Computed values

With r2SCAN, we obtain for ZrMgO3 [R-3] a minimum optical phonon frequency ω_min at the Γ point (imaginary modes negative) of 175.8 cm^-1, an average lattice thermal conductivity at room temperature of 8.960 W/(m K), a 300 K lattice thermal conductivity (LTC) transverse to the c axis of 8.974 W/(m K) and an orientation-averaged phonon thermal conductivity at room temperature for isotopically pure material of 9.093 W/(m K).

With rVV10, we obtain for 2H-NbS2 [P63/mmc] a minimum optical phonon frequency ω_min at the Γ point (imaginary modes negative) of 32.38 cm^-1.

With r2SCAN+D4, we obtain for Ca2BaI4Br2 [C2] a relative permittivity εr (electronic contribution, averaged over directions) of 3.232 and a directionally averaged long-wavelength refractive index of 1.798.

With HSE06, we obtain for In3AlS2Se4 [Cm] (using the AlGa3S2Se4 cell parameters) a computed electronic band gap of 2.26 eV.

Calculations on PtPdNa4H4 [Cmmm] with optB88-vdW yield a mean atomic volume of 14.3 Å^3/atom.

Calculations on Hf2CSn [R-3m] with optB86b-vdW yield a mean atomic volume of 17.4 Å^3/atom.

With HISS+SOC, we obtain for CsBrF6 [R-3m] (+2.25% biaxial strain in the (11-20) plane) a minimum optical phonon frequency ω_min at the Γ point (imaginary modes negative) of -26.44 cm^-1.

With HSE06, we obtain for Mo5NbZr2 [C2/m] a Debye characteristic temperature from elastic data of 360.4 K.

Calculations on V2Nb4CN [P-3m1] with MACE-MPA-0 (machine-learned potential) yield a minimum optical phonon frequency ω_min at the Γ point (imaginary modes negative) of -64.75 cm^-1.

With PBEsol, we obtain for Y2Ir2In [Immm] (-3% biaxial strain in the (100) plane) a mean atomic volume of 20.3 Å^3/atom.

Calculations on AlGaBaSe4 [P4/nbm] (biaxial ε∥ = -1.5%, (001) plane) with HSE06 yield a minimum optical phonon frequency ω_min at the Γ point (imaginary modes negative) of 34.82 cm^-1.

With PBEsol, we obtain for In5NP3As [Imm2] a bulk modulus of 72 GPa.

With LDA, we obtain for RuWV2Ta2 [P4mm] a mean density of states in a window of roughly ±0.4 eV centred on EF of 0.698 states/eV per atom.

Calculations on LaIr2B2N [I4/mmm] (-0.8% uniaxial strain along [001]) with SevenNet-0 (machine-learned potential) yield a minimum optical phonon frequency ω_min at the Γ point (imaginary modes negative) of 67.89 cm^-1.

Calculations on Ru2SiP [P4/mmm] with vdW-DF2 (remark: doubtful) yield an average Fermi velocity of 5.007 10⁵ m/s.

Calculations on AlSbO4 [I-4] with PBEsol yield a computed direct band gap of 3.153 eV.

Calculations on Mo2TaN [Cmmm] with SevenNet-l3i5 (machine-learned potential) (remark: without LO-TO splitting) yield an ω_max(Γ) of 569 cm^-1.

Calculations on AuIrHf4 [P4/mmm] with LDA yield a mean density of states in a window of roughly ±0.2 eV centred on EF of 0.499 states/eV per atom.

With PET-MAD-S 1.6 (machine-learned potential), we obtain for InPd7 [I4/mmm] (+3% uniaxial deformation along [100]) a minimum optical phonon frequency ω_min at the Γ point (imaginary modes negative) of 89.89 cm^-1.

With r2SCAN-L, we obtain for Sc2PS [C2/m] a mean density of states in a window of roughly ±0.4 eV centred on EF of 0.399 states/eV per atom.

With PBEsol, we obtain for Ag2PtPd5 [Immm] a mean atomic volume of 15.0 Å^3/atom.

With rVV10, we obtain for YLa2F3Br6 [C2/m] an isotropic shear modulus μ (Hill approximation) of 12.43 GPa, a VRH-averaged elastic modulus E of 31.50 GPa, a maximum phonon frequency at Γ (simulation cell) of 452.9 cm^-1 and a Voigt-Reuss-Hill Poisson ratio ν_VRH of 0.267.

When BeLiAs (P4/nmm) is measured, the volume is 14.57 Å³/atom (diffraction). Calculations on BeLiAs [P4/nmm] with r2SCAN yield a mean atomic volume of 14.4 Å^3/atom.

Calculations on ZnAu2Pd2 [I4/mmm] with r2SCAN yield a minimum optical phonon frequency ω_min at the Γ point (imaginary modes negative) of 65.99 cm^-1.